{"compound": "MgCu2-type ScNi2", "system": "ε_biax = +1% in the (001) plane, all other strains zero", "method": "DFT (PBE)", "density of states N(E) averaged over approximately EF ± 0.2 eV [states/eV per atom]": 0.801, "strain-induced change in total energy [meV atom⁻¹]": 2.611, "half-trace of the in-plane stress tensor (compression negative) [GPa]": 2.986}
{"compound": "HfZrO4", "space_group": "Pc", "system": "+1.6% biaxial strain in the (001) plane, other dimensions held", "method": "HSE06@PBE", "calculated VBM–CBM gap [eV]": 5.79}
{"compound": "ordered HgS0.5Se0.5", "space_group": "P3m1, No. 156", "system": "+3% (0001) biaxial strain", "method": "SevenNet-0 (machine-learned potential)", "V/N [Å³/atom]": 29.8}
{"compound": "ordered CsBr0.5I0.5", "space_group": "P4/mmm, No. 123", "method": "DFT (PBEsol)", "frequency of the lowest Γ-point optical mode (negative values denote imaginary frequencies) [cm^-1]": 21.65, "average high-frequency dielectric constant": 2.753}
{"compound": "ordered ZnSe0.5S0.5", "space_group": "P-4m2, No. 115", "system": "+2% (001) biaxial strain", "method": "DFT (PBE)", "frequency of the lowest Γ-point optical mode (negative values denote imaginary frequencies) [cm^-1]": 71.87}
{"compound": "InGa3AlNAs4", "space_group": "Cm, No. 8", "method": "MACE-MPA-0 (machine-learned potential)", "remark": "without LO-TO splitting", "highest optical phonon frequency at Γ [cm^-1]": 466}
{"compound": "WNb2Mo3Co7", "space_group": "R3m", "method": "r2SCAN meta-GGA", "density of states N(E) averaged over approximately EF ± 0.4 eV [states/eV per atom]": 1.014, "spin polarization P close to the Fermi level [%]": -23.92, "maximum atom-resolved spin moment [μ_B]": 1.905}
{"compound": "Li2HgSn", "space_group": "F-43m, No. 216", "method": "DFT (PBEsol)", "ΔEf [eV atom⁻¹]": -0.39}
{"compound": "Hf3GeO8", "space_group": "Pmm2, No. 25", "method": "DFT (PBEsol)", "electron effective mass m* [m_0]": 0.45}
{"compound": "TaSn", "space_group": "P-3m1", "method": "MS2", "remark": "doubtful", "density of states N(E) averaged over approximately EF ± 0.2 eV [states/eV per atom]": 0.658}
{"compound": "B1 rubidium hydride", "system": "+1.5% (001) biaxial strain", "expt.": "unstrained RbH (Fm-3m): band gap 4.91 eV (powder, optical transmission)", "method": "HSE06@PBE", "calculated Eg (direct) [eV]": 3.829}
{"compound": "Li5TaO5", "space_group": "C2/m, No. 12", "method": "DFT (PBE)", "remark": "doubtful: it includes the strain energy of another functional's geometry", "ΔEf [eV atom⁻¹]": -2.34}
{"compound": "Ga3N2P", "space_group": "P3m1, No. 156", "method": "DFT (PBEsol)", "mass density [g/cm³]": 5.319, "average nearest-neighbor distance ⟨dNN⟩ [Å]": 2.029, "unit-cell parameter a [Å]": 3.387, "lattice parameter c [Å]": 16.86, "mean distance between the phosphorus site and the 4 closest atoms [Å]": 2.252}
{"compound": "Sr2ZrHfO6", "space_group": "I4/m", "method": "DFT (PBEsol)", "unit-cell parameter a [Å]": 5.726, "lattice parameter c [Å]": 8.291, "mass density [g/cm³]": 6.609, "average nearest-neighbor distance ⟨dNN⟩ [Å]": 2.173}
{"compound": "Zr6CN5", "space_group": "C2/m, No. 12", "system": "+1.5% (010) biaxial strain", "method": "DFT-LDA", "density of states N(E) averaged over approximately EF ± 0.4 eV [states/eV per atom]": 0.304}
{"compound": "alpha-cristobalite silica", "space_group": "P4_12_12, No. 92", "expt.": "volume 14.35 Å³/atom (diffraction)", "method": "non-SCC DFTB (tight binding)", "V/N [Å³/atom]": 13.5}